Computed values

DFT (PBEsol) predicts that Ag2Cu3Al2 [C2/m] (-3% uniaxial strain along [001], other dimensions held) has a min. optical phonon freq. at Γ (imag. as negative) of 85.48 cm^-1.
Experiment gives unstrained Cu2O (Pn-3m) a volume of 12.96 Å³/atom (diffraction). PET-OMat-S (machine-learned potential) gives red copper oxide (Cu2O) [Pn-3m] (+3% uniaxial strain along [110]) an atomic volume of 13.0 Å^3/atom.
PET-OMAD-S (machine-learned potential) gives La3In2Ga [P-3m1] (+1.5% uniaxial strain along [11-20]) (remark: doubtful: this method may have relaxed the cell to another structure than the given one) an E_strain of -4.966 meV atom⁻¹ and a uniaxial stress (tension positive) of -1.776 GPa.
N12 predicts that ZnPtAs [F-43m] (remark: without LO-TO splitting) has a top zone-centre optical mode of 167 cm^-1.